When a neutral Ag vacancy defect (site 1 of 3) in monoclinic AgCu$_{2}$ (space group Cm) (36-atom cell) is calculated with r2SCAN+D3(BJ), the electronic DOS in a window of about ±0.4 eV centered on the Fermi energy is 0.284 states/eV per atom.
We ran r2SCAN+rVV10 on a neutral Te vacancy defect (site 4 of 4) in trigonal Mo$_{2}$Se$_{2}$TaTe$_{4}$ (space group P3m1) (36-atom cell) (remark: doubtful: the cells may differ in a second way, such as a distortion that only some of them made, so their differences needn't come from the stated change) and found that its electronic DOS in a window of about ±0.4 eV centered on the Fermi energy is 0.398 states/eV per atom.
When an Ir-on-Ge substitution in hexagonal Ge$_{3}$Ti$_{5}$ (space group P6$_{3}$/mcm) (1 in 12) is calculated with r²SCAN, the electronic DOS in a window of about ±0.4 eV centered on the Fermi energy is 0.743 states/eV per atom.
We ran r²SCAN on a neutral Ta vacancy in TaGe2 (space group P3212) (27-atom cell) and found that its electronic DOS in a window of about ±0.4 eV centered on the Fermi energy is 0.315 states/eV per atom.
When an Al-on-Cr substitution in AlB2-type B$_{2}$Cr (space group P6/mmm) (25% Al) is calculated with r²SCAN, the electronic DOS in a window of about ±0.4 eV centered on the Fermi energy is 0.278 states/eV per atom, the spin polarization around the Fermi energy is 36.02 %, the total spin moment per cell is 5.811 μ_B and the largest local magnetic moment (spin contribution) is 2.043 μ_B.
We ran LDA on monoclinic In$_{5}$Ir$_{2}$ (space group C2/c) and found that its electronic DOS in a window of about ±0.4 eV centered on the Fermi energy is 0.292 states/eV per atom.
When a Cu-on-Cr substitution in hexagonal Cr$_{2}$N (1 in 18) is calculated with LDA, the electronic DOS in a window of about ±0.4 eV centered on the Fermi energy is 1.018 states/eV per atom.
When neutral interstitial N in tetragonal AlNiRh$_{2}$ (space group P4/mmm) (32-atom cell) is calculated with r²SCAN, the electronic DOS in a window of about ±0.4 eV centered on the Fermi energy is 0.833 states/eV per atom.
When tetragonal AgRh$_{2}$Si (space group P4/mmm) is calculated with SOGGA11, the electronic DOS in a window of about ±0.4 eV centered on the Fermi energy is 0.489 states/eV per atom.
We ran r2SCAN+SOC on Ta substituting for Hf in Hf2Zn (space group I4/mmm) (1 in 18) and found that its electronic DOS in a window of about ±0.4 eV centered on the Fermi energy is 0.648 states/eV per atom.
When BaPb3 (space group R-3m) is calculated with optB88-vdW, the electronic DOS in a window of about ±0.4 eV centered on the Fermi energy is 0.477 states/eV per atom.
When 1T-S$_{2}$Ta (space group P$\bar{3}$m1) is calculated with SCAN, the electronic DOS in a window of about ±0.4 eV centered on the Fermi energy is 0.455 states/eV per atom.
We ran LDA (VWN) on trigonal HfTe$_{2}$ (space group P$\bar{3}$m1) (under -2.4% of biaxial strain in the (0001) plane) and found that its electronic DOS in a window of about ±0.4 eV centered on the Fermi energy is 0.328 states/eV per atom.
We ran optB86b-vdW on monoclinic BiMnS$_{2}$ (space group C2/m) and found that its electronic DOS in a window of about ±0.4 eV centered on the Fermi energy is 0.592 states/eV per atom, its spin polarization around the Fermi energy is -55.88 % and its largest local magnetic moment (spin contribution) is 2.022 μ_B.
We ran PBEsol on a Fe-on-Co substitution (site 2 of 2) in orthorhombic Al$_{6}$Co$_{2}$Ni$_{3}$Rh (space group Amm2) (1 in 4) and found that its electronic DOS in a window of about ±0.4 eV centered on the Fermi energy is 0.480 states/eV per atom.
We ran r²SCAN on a N-on-C substitution (site 2 of 6) in orthorhombic C$_{6}$Hf$_{3}$NbTa$_{2}$ (space group Pmm2) (16.7% N) and found that its electronic DOS in a window of about ±0.4 eV centered on the Fermi energy is 0.271 states/eV per atom.
When a neutral Nb-on-Mo antisite in tetragonal MoNbV$_{2}$ (space group P4/mmm) (32-atom cell) is calculated with PBEsol, the electronic DOS in a window of about ±0.4 eV centered on the Fermi energy is 1.280 states/eV per atom.
We ran LDA on hexagonal B$_{2}$Mn (space group P6/mmm) and found that its electronic DOS in a window of about ±0.4 eV centered on the Fermi energy is 0.302 states/eV per atom and its largest local magnetic moment (spin contribution) is 2.099 μ_B. Measurements on it find an ordered moment of 2.6 μB (for Mn, by neutron diffraction).
We ran v2-sregTM on fcc Rh and found that its electronic DOS in a window of about ±0.4 eV centered on the Fermi energy is 1.414 states/eV per atom.
We ran LDA on hexagonal Cu$_{2}$MgSr (space group P6$_{3}$/mmc) and found that its electronic DOS in a window of about ±0.4 eV centered on the Fermi energy is 0.459 states/eV per atom.
When a neutral Nb vacancy defect in monoclinic Nb$_{4}$Si$_{3}$Ta (space group C2/c) (32-atom cell) is calculated with r²SCAN, the electronic DOS in a window of about ±0.4 eV centered on the Fermi energy is 0.550 states/eV per atom.
We ran HISS on cubic La$_{3}$Po$_{4}$Y (space group Pm$\bar{3}$m) (remark: doubtful: the k-mesh, or the interpolation on it, may be too coarse) and found that its electronic DOS in a window of about ±0.4 eV centered on the Fermi energy is 0.674 states/eV per atom.
When a Ga-on-Fe substitution (next to 8 Fe) in D03-ordered AlFe$_{3}$ (16.7% Ga) is calculated with PBEsol, the electronic DOS in a window of about ±0.4 eV centered on the Fermi energy is 1.016 states/eV per atom, the spin polarization around the Fermi energy is 3.48 %, the total spin moment per cell is 2.656 μ_B and the largest local magnetic moment (spin contribution) is 2.017 μ_B.
When Ti4C3Sb (space group C2/m) is calculated with PBEsol, the electronic DOS in a window of about ±0.4 eV centered on the Fermi energy is 0.558 states/eV per atom.